DFT results

CsKSe (space group P4/nmm) was studied in sX-LDA, where its mean atomic volume equals 36.8 Å3/atom. When SrZnO2 (Pnma) is measured, the band gap is 3.95 eV (nanostructure, optical absorption edge). strontium zinc oxide (space group R-3m) (+1.2% biaxial strain in the (0001) plane) was studied in hybrid DFT (HSE06), where its calculated minimum direct energy gap equals 4.397 eV, its strain energy equals 1.368 meV atom⁻¹ and its average in-plane stress (σxx + σyy)/2 (tensile > 0) equals 1.090 GPa. Within PET-MAD-S 1.6+D3(BJ) (machine-learned potential), Ga2SSe2 (space group Imm2) is found to have a B0 of 37 GPa. YScInN3 (space group I4mm) (+0.8% biaxial strain in the (001) plane) was studied in DFT (r2SCAN), where its strain energy equals 1.474 meV atom⁻¹ and its average in-plane stress (σxx + σyy)/2 (tensile > 0) equals 2.461 GPa. CdAs2 (space group P-3m1) was studied in DFT-PBEsol, where its mean atomic volume equals 21.3 Å3/atom. Within r²SCAN+rVV10, Li2SOH2 (space group Pmn2_1) is found to have an electron band mass of 0.72 mₑ. Within r²SCAN+SOC, Pt3Tl (space group Pm-3m) is found to have a ΔHf of -0.02 eV/atom. indium(III) arsenate (space group I-4) was studied in DFT (r2SCAN), where its calculated band gap equals 3.48 eV. Within DFT (r2SCAN), ScFeO3 (space group Amm2) (remark: not the ground state) is found to have a ΔHf of -2.67 eV/atom. ordered In0.25Al0.75Se (space group P6_3mc) (at 1.5 GPa) was studied in CHGNet 0.3.0+D3(BJ) (machine-learned potential), where its mean atomic volume equals 23.3 Å3/atom. ordered ZnSe0.5Te0.5 (space group R3m) was studied in PET-OMat-S (machine-learned potential), where its ΔHf equals -0.57 eV/atom. Nb2TaRh (space group P4/mmm) was studied in hybrid DFT (HSE06), where its calculated band gap equals 0.00 eV. Sc3NiCu2 (space group Cmmm) (-3% biaxial strain in the (001) plane) was studied in DFT-PBEsol, where its mean atomic volume equals 15.6 Å3/atom. Within DFT-PBEsol, AuPbAs (space group R3m) is found to have a G_VRH of 12.89 GPa, a Young's modulus (Voigt–Reuss–Hill average) of 34.78 GPa, a single-crystal elastic constant C11 of 42.78 GPa, a single-crystal elastic constant C12 of 15.54 GPa, a single-crystal elastic constant C13 of 31.06 GPa and a single-crystal elastic constant C33 of 188.5 GPa. ordered MgS0.5Se0.5 (space group P-4m2) was studied in DFT (r2SCAN), where its mean atomic volume equals 24.3 Å3/atom. Within TASK, Cu4SiGeTe6 (space group Cm) is found to have a calculated band gap of 0.00 eV. BaRh2Si (space group R-3m) was studied in MACE-MPA-0 (machine-learned potential), where its softest optical mode frequency at q = 0 (negative if unstable) equals 32.10 1/cm. Within DFT-PBEsol, Ru2CuNi (space group Pmm2) (remark: without LO-TO splitting) is found to have a maximum zone-center phonon frequency (no LO-TO splitting) of 274 1/cm. RbPtO6I (space group P312) was studied in DFT (r2SCAN) (remark: doubtful), where its electron band mass equals 1.92 mₑ. Ag2VPO6 (space group C2/m) (at 8 GPa) was studied in DD-RSH-CAM+SOC, where its calculated minimum direct energy gap equals 4.442 eV. ordered AlP0.75As0.25 (space group P-4m2) (+1.6% uniaxial strain along [100], other dimensions held) was studied in hybrid DFT (HSE06), where its calculated band gap equals 2.08 eV. Within MS0, Mg4HgSTe4 (space group R3m) is found to have a ΔHf of -0.91 eV/atom. Co4HfTiSi4 (space group Cmmm) was studied in r²SCAN+rVV10, where its ΔHf equals -0.64 eV/atom. Within HSE06+D3(BJ), BaPbI (space group R-3m) is found to have a calculated band gap of 0.00 eV. Within DFT (LDA), Ni2CuGa (space group I4/mmm) is found to have a D(E) averaged from about 0.2 eV below to about 0.2 eV above EF of 0.329 states/eV per atom and an average band velocity magnitude at EF of 6.921 10⁵ m/s. Within hybrid DFT (HSE06), MgTaZn2 (space group Fm-3m) is found to have a single-crystal elastic constant C44 of 64.47 GPa and a ν (Hill average) of 0.386. Ba2RuRhGe2 (space group P-4m2) was studied in BEEF-vdW, where its ΔHf equals -0.57 eV/atom. Cd4MnSeTe4 (space group R3m) was studied in PET-OMat-S (machine-learned potential) (remark: not the ground state), where its softest optical mode frequency at q = 0 (negative if unstable) equals 21.25 1/cm. ordered Mg0.6Zn0.4O (space group R-3m) was studied in DFT (r2SCAN), where its electron band mass equals 0.32 mₑ. Within DFT-PBEsol, Ca3AgAl3Sn2 (space group P-62m) is found to have a bulk resistivity at room temperature of 32.5 micro-ohm cm. Within rev-vdW-DF2, IrAg2CuAl4 (space group P3m1) (-1.6% uniaxial strain along [11-20]) is found to have a D(E) averaged from about 0.2 eV below to about 0.2 eV above EF of 0.230 states/eV per atom. RbAg2CuS2 (space group I4/mmm) was studied in DFT-PBEsol (remark: doubtful: the gap is so narrow that the bands may be inverted), where its electron band mass equals 0.19 mₑ.